Calculated properties

Crystal, Symmetry, System, experiment, Theory, Remark, Result
CoMn, No. 221, (111) plane strained biaxially by -3%, -, MEAM (force field), -, volume 11 Å³ per atom
PbSSeZn, No. 160, -, -, PBE, doubtful: the cell is unstable against strain in DFT, elastic constant C11 52.06 GPa; elastic constant C12 30.05 GPa; elastic constant C13 26.08 GPa; elastic constant C33 53.43 GPa; elastic constant C44 -16.68 GPa
GeC, Pm, -1% uniaxial strain along [100], -, r²SCAN, -, "density of states within about 0.4 eV of the Fermi level 0.190 states/eV per atom; energy relative to the unstrained cell 0.940 meV/atom; uniaxial stress, positive in tension -2.230 GPa"
NiPd, No. 166, -, -, PBEsol, doubtful, Drude plasma energy (along c) 6.796 eV
lanthanum vanadite (LaVO3), No. 221, 2 GPa, LaVO3 (Pm-3m) at ambient pressure: volume = 11.96 Å³/atom (diffraction), PBEsol, doubtful, volume 11 Å³ per atom
C3Nb2Ta, No. 12, C2/m atomic arrangement, -, PW91, doubtful: it includes the strain energy of another functional's geometry, energy relative to the Immm order 0.352 meV/atom
TiB, Pnma, +2.25% shear strain between [001] and [010], -, SevenNet-0 (machine-learned potential), -, energy relative to the unstrained cell 2.043 meV/atom; shear stress 2.736 GPa
Co4Fe7Ni3, No. 6, shear strain of +1.5% between the [001] and [010] directions, -, PBEsol, -, net moment 1.8 μB per atom
HfMoS4, No. 187, (0001) plane strained biaxially by -1%, -, PBE+D3(BJ), -, "energy relative to the unstrained cell 3.086 meV/atom; mean in-plane stress, positive in tension -2.455 GPa"
ordered Fe3Ge0.5Si0.5, No. 123, -, -, PBE, -, lattice constant a 3.617 Å; lattice constant c 7.220 Å; density 7.659 g/cm³; mean distance to the nearest neighbour 2.537 Å; shortest distance from Fe to its first shell of neighbours 2.530 Å; longest distance from Fe to its first shell of neighbours 2.580 Å
wurtzite boron nitride, -, (0001) plane strained biaxially by -2.4%, -, non-SCC DFTB (tight binding), -, "energy relative to the unstrained cell 18.82 meV/atom; mean in-plane stress, positive in tension -21.16 GPa"
vanadium pentasulfide (V2S5), No. 10, 3 GPa, -, rev-vdW-DF2, -, density of states within about 0.2 eV of the Fermi level 0.650 states/eV per atom